SiPd in F-43m by DFT (PBEsol) (remark: doubtful) → volume 19.5 Å³/atom; vs measured: SiPd (Pnma): volume = 14.51 Å³/atom (diffraction)
Pt10In2CS in Pmmm, at 1.5 GPa by PET-MAD-S 1.6 (machine-learned potential) (remark: doubtful: it relaxed to a cell whose proportions differ from the given one's by over 8%) → volume 15.2 Å³/atom